DFT results

| compound | space group | case | functional | remark | result | experiment |
|---|---|---|---|---|---|---|
| UHg2 intermetallic | P6/mmm, no. 191 | +2.4% isotropic strain within the (0001) plane | r2SCAN meta-GGA | doubtful | lowest zone-centre optic mode frequency (negative when imaginary) 47.71 cm⁻¹ | - |
| ruthenium | Fm-3m, no. 225 | +0.5% isotropic strain within the (111) plane | GFN1-xTB (tight binding) | - | atomic volume 14.2 Å³/atom | unstrained Ru (P63/mmc): volume = 13.57 Å³/atom (diffraction) |
| CeCo2Al3 intermetallic | P6/mmm, no. 191 | - | DFT (PBEsol) | - | near-Fermi-level density of states (DOS, window half-width ≈ 0.2 eV) 1.349 states/eV per atom; near-EF spin polarization 5.55 %; maximum spin magnetic moment on a single atom 0.200 Bohr magnetons; isotropic shear modulus μ (Hill approximation) 60.93 GPa; E_Hill 157.5 GPa; C11 182.4 GPa | - |
| LaScRh2Te2 (lanthanum scandium rhodium telluride) | P-4m2, no. 115 | - | DFT (PBEsol) | - | atomic volume 22.5 Å³/atom | - |
| NbBSe | R-3m, no. 166 | - | rVV10 | - | formation energy per atom -0.76 eV atom⁻¹ | - |
| CuPt-ordered In2AsSb | R3m | at 4 GPa | r2SCAN meta-GGA | - | near-Fermi-level density of states (DOS, window half-width ≈ 0.2 eV) 0.017 states/eV per atom | - |
| CsRb2TcO4 (cesium rubidium technetium oxide) | I-4, no. 82 | - | DFT (PBEsol) | - | isotropic shear modulus μ (Hill approximation) 9.77 GPa; E_Hill 26.24 GPa; C11 62.53 GPa; C12 22.93 GPa; C13 23.74 GPa | - |
| CoNiMn2 | P-6m2 | on the lattice of CoNiPt2 | r2SCAN meta-GGA | - | average nearest-neighbour interatomic distance 2.613 Å; average distance from the Mn site to its 12 nearest neighbors 2.664 Å | - |
| CoPtNi2Si5 (cobalt platinum nickel silicide) | P3m1, no. 156 | - | r2SCAN+rVV10 | - | formation energy per atom -0.36 eV atom⁻¹ | - |
| Lu2CS | R-3m, no. 166 | - | r2SCAN meta-GGA | - | formation energy per atom -1.59 eV atom⁻¹ | - |
| Ba2CaWO6 | Fm-3m | - | HSE06 hybrid DFT | - | calculated lowest direct bandgap 3.922 eV | Ba2CaWO6 (I4/m): optical gap = 3.6 eV (at room temperature, from the onset of optical absorption) |
| C7H7ClO4 | P-1 | - | PBEsol+D3 | - | calculated lowest direct bandgap 2.845 eV | - |
| C2H8ClNOGe | P-1 | - | B3PW91 | - | calculated band gap 5.79 eV | - |
| C40 titanium disilicide | P6_222, no. 180 | uniaxial strain ∥ [1-100]: +1.5% | PET-OMat-S (machine-learned potential) | - | strain energy 2.351 meV atom⁻¹; stress along the uniaxial loading direction (positive for tension) 3.515 GPa | - |
| PdNi2Zn | P4/mmm | on the lattice of PdNi2Al | PBEsol+DMFT | - | max. long-lived d moment (PM state) 0.396 Bohr magnetons; max. d-shell μ_inst 0.997 Bohr magnetons; quasiparticle mass renormalisation 2.559 | - |
| CAl4Cl6O | R3m, no. 160 | - | HSE06+D3 | - | calculated lowest direct bandgap 3.438 eV | - |
| ScHfNO2 | I2_12_12_1, no. 24 | -1% isotropic strain within the (001) plane | r2SCAN meta-GGA | - | hole effective mass (harmonic mean over directions) 0.947 m₀; strain energy 3.485 meV atom⁻¹; mean in-plane stress σ∥ (positive = tensile) -4.385 GPa | - |
| Lu3ZrAs4 (lutetium zirconium arsenide) | Cmmm, no. 65 | - | rev-vdW-DF2 | - | formation energy per atom -1.39 eV atom⁻¹ | - |
| Y2GaAl4Si (yttrium gallium aluminum silicide) | Amm2, no. 38 | - | HSE06 hybrid DFT | - | calculated band gap 0.00 eV | - |
| SrMgSn2Se4 (strontium magnesium tin selenide) | Cmmm, no. 65 | +3% isotropic strain within the (100) plane | HSE06 hybrid DFT | - | calculated band gap 0.00 eV | - |
| YTiPt6 intermetallic | P4/mmm, no. 123 | - | DFT-LDA | doubtful: it includes the strain energy of another functional's geometry | formation energy per atom -0.96 eV atom⁻¹ | - |
| TiMnIrRu | P42/mmc | - | PBEsol+DMFT | - | max. long-lived d moment (PM state) 3.530 Bohr magnetons; max. d-shell μ_inst 3.710 Bohr magnetons | - |
| Cr3AgO8 | C2/m | - | DFT (PBEsol) | doubtful: the gap is so narrow that the bands may be crossed or inverted | calculated band gap 0.12 eV | - |
| RhAu4 intermetallic | Immm, no. 71 | - | HSE06 hybrid DFT | - | near-Fermi-level density of states (DOS, window half-width ≈ 0.2 eV) 0.476 states/eV per atom | - |
| Sr2TeI2 | R-3m, no. 166 | - | HSE06+D3 | - | atomic volume 42.9 Å³/atom | - |
| Al4SbSe3 | I4/mmm, no. 139 | - | r2SCAN meta-GGA | - | density ρ 4.628 g cm⁻³; average nearest-neighbour interatomic distance 2.737 Å; lattice parameter a 5.512 Å; length of lattice vector c 11.02 Å; average distance from the Al site to its 6 nearest neighbors 2.756 Å | - |
| FeCo3 intermetallic | P4/mmm, no. 123 | cell parameters taken from FeRu3 | DFT (PBEsol) | - | average nearest-neighbour interatomic distance 2.613 Å; average distance from the Co site to its 12 nearest neighbors 2.622 Å | - |
| YLiO2 | P63/mmc | - | r2SCAN meta-GGA | - | atomic volume 15.0 Å³/atom | YLiO2 (P21/c): volume = 12.87 Å³/atom (diffraction) |
| Pb2SSe | - | sheet | DFT (PBEsol) | doubtful | hole effective mass (harmonic mean over directions) 0.155 m₀ | - |
| CaC2-type yttrium dicarbide | - | shear strain of +5.4% between the [100] and [001] directions | r2SCAN meta-GGA | - | average nearest-neighbour interatomic distance 1.678 Å; shortest Y–neighbor distance in the first coordination shell 2.447 Å; longest Y–neighbour distance in the first coordination sphere 2.711 Å | - |
| Mg3MoN4 (magnesium molybdenum nitride) | Pmn2_1, no. 31 | +1.5% isotropic strain within the (010) plane | r2SCAN meta-GGA | - | strain energy 3.402 meV atom⁻¹; mean in-plane stress σ∥ (positive = tensile) 2.990 GPa | - |
| C10H5Cl2NO2 | P-1, no. 2 | under 2 GPa pressure | HSE06+D3 | - | lattice parameter a 7.257 Å; unit-cell parameter b 7.743 Å; length of lattice vector c 8.517 Å; density ρ 1.939 g cm⁻³; average nearest-neighbour interatomic distance 1.237 Å; shortest H–neighbor distance in the first coordination shell 1.037 Å | C10H5Cl2NO2 (P-1): a = 7.5, b = 8.402, c = 8.732 Å (single crystal, 173 K, single-crystal X-ray diffraction, on the paper's own axes) |